When RaSeF6 (R-3m) is calculated with HSE06, the calculated bandgap is 5.59 eV.
When SbF3 (Ama2) is measured, the optical gap is 4.3 eV (UV-vis-NIR absorption edge). When antimony trifluoride (P4/nmm) is calculated with HSE06, the calculated bandgap is 4.60 eV.
We ran r2SCAN+rVV10 on Rb2HoBiS4 (P2/m) (remark: 4f levels left out) and found that its calculated bandgap is 2.40 eV.
We ran r2SCAN+rVV10 on EuGd2Te4 (P2/m) and found that its calculated bandgap is 0.00 eV.
When BaLa2S4 (I-42d) is calculated with HSE06, the calculated bandgap is 3.01 eV.
When LiGa(SeO4)2 (C2/m) is calculated with r²SCAN, the calculated bandgap is 3.35 eV.
We ran HSE06 on Mg3V2Si4O14 (C2/c) and found that its calculated bandgap is 3.06 eV.
When BaAg2GeTe3S (P1) is calculated with r2SCAN+rVV10, the calculated bandgap is 0.23 eV.
In the lab, Li3Bi (Fm-3m) shows a band gap of 0.7 eV (thermal gap). When cubic lithium bismuthide (Fm-3m) is calculated with GW (G0W0 from r2SCAN), the calculated bandgap is 1.19 eV.
When RbTaOBr2Cl2 (C2) is calculated with r2SCAN+rVV10, the calculated bandgap is 2.61 eV.
We ran HSE06 on Li2AgPaS4 (P2/m) and found that its calculated bandgap is 1.45 eV.
We ran GW (G0W0 from HSE06) on Ge5Te4Se (I4/mmm) and found that its calculated bandgap is 0.38 eV.
We ran r²SCAN on La2Pd4AgSb3 (P-4m2) and found that its calculated bandgap is 0.00 eV.
We ran r²SCAN on PbSiO3 (P2/c) and found that its calculated bandgap is 3.50 eV.
We ran HSE06 on Zn3BeS4 (R3m) and found that its calculated bandgap is 3.83 eV.
When Li2InAlTe4 (I-4) is calculated with HSE06, the calculated bandgap is 2.58 eV.
When potassium hydrogen selenite (P-1) is calculated with GW (G0W0 from r2SCAN), the calculated bandgap is 7.36 eV.
When neodymium orthoantimonate (P21/c) is calculated with HSE06 (remark: 4f levels left out), the calculated bandgap is 4.15 eV.
When RbBa2AcF8 (I-4m2) is calculated with HSE06, the calculated bandgap is 8.61 eV.
We ran HSE06 on Tl2SeS (Fmmm) and found that its calculated bandgap is 0.69 eV.
We ran HSE06 on Ca3AlAs3 (Pnma) and found that its calculated bandgap is 1.35 eV.
We ran HSE06 on InGaSeS (P3m1) and found that its calculated bandgap is 1.40 eV.
We ran HSE06 on C12H16N2OS (P-1) and found that its calculated bandgap is 4.18 eV.
We ran r²SCAN on MgRh3Si7 (R-3c) and found that its calculated bandgap is 0.00 eV.